Computed values

With GGA-PBEsol, we obtain for disilicon dinitride oxide (space group No. 36) ((010) biaxial strain, ε$_∥$ = +2.4%, ε$_⊥$ = 0) a lowest optical phonon at the zone centre (negative if imaginary) of 171.6 cm⁻¹, a mean electronic relative permittivity of 3.402 and a long-wavelength refractive index (mean over directions) of 1.844. In the lab, unstrained Si2N2O (sinoite, Cmc21) shows a refractive index of 1.74 (at 589 nm, least principal value).
Calculations on Cd$_5$S$_4$Se (space group No. 160) (under 2 GPa) with GGA-PBEsol yield a theoretical band gap of 0.6 eV.
Calculations on Al$_2$PAs (space group No. 8) with r²SCAN yield a hole mass (harmonic mean over directions) of 0.318 m_e.
Calculations on SnSSe (space group No. 8) (uniaxial strain ∥ [010]: +1%) with PBE+D3(BJ) yield a volume of 24 Å³/atom.
With PET-OMat-S (machine-learned potential), we obtain for ScInN$_2$ (space group No. 166) a shear modulus (Hill average) of 94.38 GPa, a Young's modulus (Hill average) of 240.3 GPa, an elastic constant C11 of 342.0 GPa, an elastic constant C12 of 107.1 GPa, an elastic constant C13 of 92.45 GPa and an elastic constant C33 of 320.2 GPa.
Calculations on palladium (space group No. 229) with optB86b-vdW yield a density of states within about 0.2 eV of the Fermi level of 1.286 states/eV per atom, a mean Fermi velocity of 4.749 10⁵ m/s and an energy relative to the hcp structure of 14.73 meV/atom.
With LDA, we obtain for InGa$_3$Se$_3$S (space group No. 156) (biaxial ε$_∥$ = +1%, (0001) plane) a hole mass (harmonic mean over directions) of 0.174 m_e.
Calculations on In$_2$PI (space group No. 156) (under 4.5 GPa) with PBE+D3(BJ) yield a change in volume of -11.45 %.
Calculations on Ti$_8$Si$_7$Ge (space group No. 10) (uniaxial strain ∥ [100]: -2.4%) with GGA-PBE yield a volume of 15 Å³/atom.
Calculations on C15 ZrZn$_2$ with r²SCAN yield a volume of 16 Å³/atom. When it is measured, the volume is 16.86 Å³/atom (diffraction).
Calculations on cubic cesium lead fluoride (space group No. 221) with r²SCAN yield a mean electron mass of 0.44 m_e.
With GGA-PBEsol, we obtain for copper germanium telluride (space group No. 44) (biaxial ε$_∥$ = +2%, (100) plane) a longest distance from Ge to its first shell of neighbours of 2.714 Å and a strain normal to the (100) plane of -1.890 %.
With SevenNet-0 (machine-learned potential), we obtain for Hf$_2$SnSe$_6$ (space group No. 71) (remark: doubtful: it relaxed to a cell whose proportions differ from the given one's by over 8%) a volume of 24 Å³/atom.
Calculations on Rb2InGaSe4 (space group I-42m) with LDA yield a hole mass (harmonic mean over directions) of 0.535 m_e.
With LDA, we obtain for VNiSi (space group No. 216) a net moment of 0.3 μB/atom.
Calculations on nickel oxide (space group No. 166) (sheared by +1.8% between the [1$\bar{1}$00] and [0001] axes) with rigid-ion Morse (force field) yield an energy relative to the unstrained cell of 1.061 meV/atom and a shear stress of 2.045 GPa.